| Formula | Space group | System | Functional | Remark | Result | lab value |
|---|---|---|---|---|---|---|
| Ti2Co3NiAl6 | I4mm | - | optB88-vdW | - | atomic volume 13 A^3/atom | - |
| ordered In0.5Al0.5Sb | P-4m2 | -1.6% biaxial strain in the (001) plane | DD-RSH-CAM | - | calculated direct band gap 1.144 eV | - |
| SrLiAuGeS2Se2 | P1 | - | HSE | - | E_form -1.0 eV per atom | - |
| 1T-TiS2 | - | -1% uniaxial strain along [11-20] | rVV10 | - | D(E) averaged from about 0.2 eV below to about 0.2 eV above EF 0.152 states/eV per atom; mean magnitude of the group velocity on the Fermi surface 2.543 10⁵ m/s; strain energy 0.782 meV atom⁻¹; axial stress under uniaxial loading (tensile positive) -1.259 GPa | - |
| ordered In0.25Al0.25Ga0.5Sb | Amm2 | - | r²SCAN+D4 | - | E_form -0.2 eV per atom | - |
| WMo | Cmmm | - | PET-OMAD-S (machine-learned potential) | - | G_VRH 106.3 GPa; aggregate Young's modulus Y (VRH) 282.8 GPa; νH 0.331; longitudinal wave velocity of the polycrystalline aggregate 5.298 km/s; transverse sound velocity vt of the polycrystalline aggregate 2.666 km/s; elastic-constant Debye temperature TD 356.7 K | - |
| NbTa2 | Fd-3m | - | r²SCAN | - | volumetric mass density 13.38 g/cm³; mean distance to the closest neighbouring atom 2.869 angstrom; lattice parameter a 7.672 angstrom; average Nb-site bond length (16 nearest neighbors) 3.216 angstrom | - |
| CuCNO | P63mc | - | TASK | - | calculated direct band gap 2.619 eV | - |
| Zr4GaN2S | P-6m2 | - | AM05 | - | atomic volume 15 A^3/atom | - |
| YAsO3 | R3m | - | DFT-LDA | without LO-TO splitting | highest-frequency Γ mode without LO–TO splitting 745 cm-1 | - |
| LaFBr2 | P63/mmc | -1.5% uniaxial strain along [11-20] | PET-MAD-S 1.6+D3(BJ) (machine-learned potential) | - | lowest zone-centre optic mode frequency (negative when imaginary) 19.04 cm-1 | - |
| Cs3Rb2AgSb2 | R-3m | - | DFT-LDA | - | calculated direct band gap 1.000 eV | - |
| LuTaO4 | I41/a | - | GGA-PBEsol | - | static dielectric constant κ 26 | LuTaO4 (M'-type fergusonite, P2/a, P2/c): static permittivity = 16.2 (ceramic, 300 K, infrared reflectivity fit) |
| NaInSe2 | R3m | - | PET-OMat-S (machine-learned potential) | - | direction-averaged lattice contribution to the thermal conductivity at 300 K 1.295 W/m-K; lattice contribution to the thermal conductivity normal to the c axis at 300 K 1.585 W/m-K; κL along the c axis at 300 K 0.715 W/m-K; average lattice thermal conductivity of the isotopically pure crystal at 300 K 1.298 W/m-K | - |
| Cd3Mg3S2Se4 | P-3m1 | - | r²SCAN | - | effective mass of electrons 0.30 m_e | - |
| Sc4MoAl3 | I4/mmm | - | GGA-PBEsol | without LO-TO splitting | highest-frequency Γ mode without LO–TO splitting 327 cm-1 | - |
| Mg2ZnN2 | C2/m | - | GGA-PBEsol | - | bulk elastic modulus 93 GPa | - |
| AlB2-type LuB2 | P6/mmm | - | PET-OMat-S (machine-learned potential) | - | highest zone-center phonon frequency of the computed cell 708.6 cm-1 | - |
| LaIrZn | P-6m2 | - | DFT-LDA | - | D(E) averaged from about 0.2 eV below to about 0.2 eV above EF 0.453 states/eV per atom | - |
| Cs2LaAgBr6 | Fm-3m | - | GGA-PBEsol | - | lowest zone-centre optic mode frequency (negative when imaginary) -25.20 cm-1; one-third of the trace of the high-frequency dielectric tensor 3.669; orientationally averaged refractive index in the long-wavelength limit 1.915; ne − no 0.000 | - |
| ordered Mg0.75Hg0.25S | P-43m | at 4 GPa | evGW@r²SCAN | - | calculated band gap 4.1 eV | - |
| MgGa2Se2Te2 | C2 | +2% biaxial strain in the (100) plane | r²SCAN+D3(BJ) | without LO-TO splitting | highest-frequency Γ mode without LO–TO splitting 268 cm-1 | - |
| ScVO4 | Cmcm | - | r²SCAN+D3(BJ) | - | lowest zone-centre optic mode frequency (negative when imaginary) 142.8 cm-1; one-third of the trace of the high-frequency dielectric tensor 4.147; orientationally averaged refractive index in the long-wavelength limit 2.036 | - |
| ScInAl2N4 | P2/m | - | r²SCAN | doubtful | effective mass of electrons 0.59 m_e | - |
| Ta3Ru | Pm-3n | - | HISS | doubtful: it includes the strain energy of another functional's geometry | E − E(P4/mmm) 89.37 meV atom⁻¹ | - |
| In3AlNSb3 | Amm2 | - | r²SCAN | - | atomic volume 28 A^3/atom | - |
| La2S3 | R-3 | on the lattice of Lu2S3 | HSE | - | calculated band gap 3.1 eV | unstrained La2S3 (phase not stated): band gap = 2.7 eV |
| Ga5AlP4As2 | P3m1 | -1% uniaxial strain along [11-20] | WC | - | calculated band gap 0.3 eV | - |
| ordered Zr0.5Ti0.5Zn2 | Pmmm | - | SevenNet-l3i5 (machine-learned potential) | - | lowest zone-centre optic mode frequency (negative when imaginary) 82.55 cm-1 | - |
| Rb3AgO2 | Ibam | - | GGA-PBEsol | - | atomic volume 23 A^3/atom | Rb3AgO2 (P212121): volume = 24.55 Å³/atom (diffraction) |
| Ni2PtSe6 | R-3 | - | OFR2 | doubtful: it includes the strain energy of another functional's geometry | ΔH_mix relative to NiSe2 (P-3m1) and PtSe2 (P-3m1) 8.796 meV atom⁻¹ | - |
| GeGa2O4 | Ama2 | +1% biaxial strain in the (010) plane | GGA-PBEsol | - | lowest zone-centre optic mode frequency (negative when imaginary) 37.73 cm-1; one-third of the trace of the high-frequency dielectric tensor 3.909; orientationally averaged refractive index in the long-wavelength limit 1.977 | - |